Calculated properties

| Compound | Space group | System | expt. | Functional | Remark | Result |
|---|---|---|---|---|---|---|
| Mn₂Cl₂BrI | R3m | uniaxial [0001] strain of +0.5% | - | r2SCAN+rVV10 | - | average volume per atom 26.3 Å3/atom |
| Al₃ReZr₃Si₂ | P6̄2m | uniaxial [0001] strain of +1% | - | PET-OMAD-S (machine-learned potential) | - | E_strain 0.835 meV/atom; σ (uniaxial, tension positive) 1.595 GPa |
| CoMoSi | Pnma | - | - | PET-OMat-S (machine-learned potential) | - | E_f -0.50 eV atom⁻¹ |
| Bi₂FeIrO₈ | Cmmm | - | - | DFT-r2SCAN | - | magnetic moment 0.46 Bohr magnetons per atom |
| SO₂ | Aea2 | - | a = 6.07, b = 5.94, c = 6.14 Å (143 K, diffraction, on the paper's own axes); SO2 (phase not stated): density 1.9 g/cm³ | HSE06+D3 | - | unit-cell edge length a 6.099 Å; unit-cell parameter b 5.954 Å; c lattice constant 6.276 Å; theoretical density 1.867 g cm⁻³; mean nearest-neighbor separation 1.423 Å; minimum first-shell coordination distance d_min of S 1.423 Å |
| MgB₂GeO₆ | R3̄ | +4.5% shear, axes [11̄00] and [0001] | - | TPSS | doubtful | electron effective mass 1.09 m₀ |
| Mg4LaAl3 | P4/mmm | -1% biaxial strain in the (100) plane | - | DFT-HSE06 | - | calculated band gap 0.00 eV |
| AlHf₄C₃ | P6₃/mmc | (112̄0) biaxial strain, ε = +1% | - | DFT (LDA) | - | density of states N(E) averaged over approximately EF ± 0.4 eV 0.234 states/eV per atom |
| IrFe₆Si | R3̄m | - | - | DFT-r2SCAN | - | VRH shear modulus G 65.27 GPa; Hill-averaged Young's modulus 174.6 GPa; elastic stiffness constant C11 320.8 GPa; elastic stiffness constant C12 137.6 GPa; elastic stiffness constant C13 92.44 GPa; elastic stiffness constant C33 329.7 GPa |
| Ti5Mo4 | P-3m1 | - | - | HSE03 | - | average volume per atom 16.0 Å3/atom |
| AlCuAgMn | F4̄3m | +2% biaxial (001) strain at constant perpendicular cell length | - | DFT-PBEsol | - | magnetic moment 0.92 Bohr magnetons per atom |
| RuSr₂LiO₆ | I4/m | - | - | SevenNet-0 (machine-learned potential) | - | average volume per atom 12.3 Å3/atom |
| CuLaO₃ | R3̄c | uniaxial [0001] strain of -3% | - | PBEsol+DMFT | - | maximum PM-phase persistent d-shell moment 0.108 μ_B; largest instantaneous d-electron local moment 0.938 μ_B; quasiparticle mass enhancement 1.312 |
| CdZrN2 | I41/amd | - | - | WC | - | electron effective mass 0.22 m₀ |
| GaYB₂O₆ | R3̄ | - | - | mBEEF | - | E_f -2.89 eV atom⁻¹ |
| ZrTeSe4 | C2/m | +1.5% biaxial strain in the (100) plane | - | DFT (LDA) | - | average volume per atom 26.0 Å3/atom |
| C₄H₁₂F₂CuN₂₀ | P4nc | - | - | rVV10 | - | bulk modulus K 31 GPa |
| Ni₃CoFe | Cmcm | - | - | PET-OMat-S (machine-learned potential) | - | E_f -0.05 eV atom⁻¹ |
| AlIrCaO₆ | P3̄1c | - | - | GAM | - | average volume per atom 12.5 Å3/atom |
| Ni₄Cu₄Fe | I4/mmm | - | - | PET-OMat-S (machine-learned potential) | - | E_f 0.04 eV atom⁻¹ |
| C₄H₆N₄O₃Se₂ | P1̄ | -2.4% biaxial (100) strain at constant perpendicular cell length | - | HISS | - | calculated smallest valence-to-conduction band gap at the same k-point 4.574 eV |
| In2SbAs | P-6m2 | at 4 GPa | - | DFT-HSE06 | - | density of states N(E) averaged over approximately EF ± 0.4 eV 0.323 states/eV per atom |
| Zr₂LaKO₆ | Amm2 | - | - | SCAN | - | electron effective mass 0.72 m₀ |
| Al₃CuAg₂Mo₂ | P4mm | - | - | PBEsol+SOC | - | density of states N(E) averaged over approximately EF ± 0.2 eV 0.527 states/eV per atom |
| Au₂AgPd₄ | C2/m | - | - | DFT-r2SCAN | - | theoretical density 13.75 g cm⁻³; mean nearest-neighbor separation 2.802 Å; unit-cell edge length a 4.896 Å; unit-cell parameter b 19.89 Å; c lattice constant 4.893 Å; conventional unit-cell parameter β 109.9 ° |
| Hg₃MnSe₄ | P4̄3m | FM state | - | DFT-r2SCAN | - | density of states N(E) averaged over approximately EF ± 0.4 eV 0.056 states/eV per atom; spin polarisation in the vicinity of the Fermi level 88.61 %; largest atomic spin magnetic moment 4.372 μ_B |
| NbS₂ | R3̄m | (0001) biaxial strain, ε = +2.4% | - | r2SCAN+rVV10 | - | density of states N(E) averaged over approximately EF ± 0.2 eV 0.680 states/eV per atom; average electron speed at the Fermi level 4.176 10⁵ m/s |
| MoMgN₂ | P6₃/mmc | (0001) biaxial strain, ε = +1.5% | - | PBE0@PBE | - | calculated smallest valence-to-conduction band gap at the same k-point 2.898 eV |
| InTa₇ | Cmmm | P = 9 GPa | - | LAK | - | density of states N(E) averaged over approximately EF ± 0.2 eV 0.717 states/eV per atom |
| Al₂HgAgO₄ | P6̄m2 | - | - | DFT (LDA) | - | E_f -2.27 eV atom⁻¹ |
| YbCoIn5 | P4/mmm | - | - | DFT-PBEsol | - | density of states N(E) averaged over approximately EF ± 0.2 eV 0.401 states/eV per atom |
| TiPtSe4 | P2/m | on the lattice of TiPtS4 | - | rev-vdW-DF2 | - | density of states N(E) averaged over approximately EF ± 0.2 eV 0.315 states/eV per atom |